First-principles data

Compound; Symmetry; Method; Atomic volume [A^3/atom]; expt.
orthorhombic PtPdSi2; No. 31; rev-vdW-DF2; 15; -
tetragonal BaCoNiAs2; No. 119; SevenNet-l3i5 (machine-learned potential); 20; -
monoclinic zirconium titanate; No. 7; PBEsol; 11; -
orthorhombic GaAl2P2As; No. 44; r²SCAN; 21; -
hexagonal CaMg4Y; No. 187; WC; 26; -
monoclinic Re2SiGe; No. 4; PBEsol; 14; -
cubic niobium carbide; No. 216; PET-OMat-S (machine-learned potential); 14; NbC (Fm-3m): volume 11.16 Å³/atom (diffraction)
rhombohedral Pb4S3Se; No. 166; SevenNet-l3i5 (machine-learned potential); 28; -